Calculated properties

1. Ga3NPAs (space group P3m1): DFT-PBEsol N(E) within ~0.2 eV of EF 0.085 states/eV per atom, Hill-averaged shear modulus GH 44.33 GPa, E_Hill 114.4 GPa, elastic constant C11 144.7 GPa, elastic constant C12 64.30 GPa, elastic constant C13 51.33 GPa
2. gray selenium (Se), at 0.5 GPa: PET-OMat-S+D3(BJ) (machine-learned potential) volume per atom 24.8 Å³/atom; vs experiment: Se (P3121) at ambient pressure: volume 26.10 Å³/atom (diffraction)
3. W3VSe6Te2 (space group P3m1): PBE+D3(BJ) ΔHf -0.45 eV atom⁻¹
4. WMoTe4 (space group P-6m2), +1.5% biaxial strain in the (0001) plane: WC (remark: doubtful) electron band mass 0.50 m₀
5. SrHBr (space group P4/nmm), on the lattice of SrHI: HSE06@PBE calculated Eg^dir 4.931 eV
6. MgHgSeTe (space group R3m), -4.5% uniaxial strain along [1-100]: DFT-PBEsol volume per atom 30.0 Å³/atom
7. RuP2 (space group Pnnm), on the lattice of RuAs2: PET-MAD-S 1.6 (machine-learned potential) incompressibility 149 GPa
8. In2AlAs3 (space group P3m1): DFT-r2SCAN calculated band gap 0.66 eV
9. PbCl2 (space group Fm-3m), +3% uniaxial strain along [110]: DFT-PBEsol calculated density 5.523 g/cm3, average distance from each atom to its closest neighbor 2.976 Å, shortest Pb–X distance (X in the first shell) 2.976 Å, distance from lead to the furthest atom in its first coordination sphere 3.038 Å, mean lateral strain ε_lat -1.115 %; vs experiment: unstrained PbCl2 (Pnma): density 5.85 g/cm³ (specific gravity)
10. Zr7V (space group P-6m2): PET-OMat-S (machine-learned potential) elastic constant C44 27.52 GPa, Poisson's ratio (Voigt–Reuss–Hill average) 0.392, longitudinal wave speed cL in a polycrystal 4.368 km s⁻¹, transverse wave speed cT in a polycrystalline solid 1.838 km s⁻¹, θD from elastic constants 219.6 K
11. ZnGeO2 (space group Cm): vdW-DF-cx reciprocal of the direction-averaged inverse hole effective mass 1.614 m₀
12. Na2Li3F5 (space group I4/mmm), +1.5% biaxial strain in the (001) plane: PET-MAD-S 1.6 (machine-learned potential) E_strain 1.773 meV atom⁻¹, mean in-plane stress (negative in compression) 1.823 GPa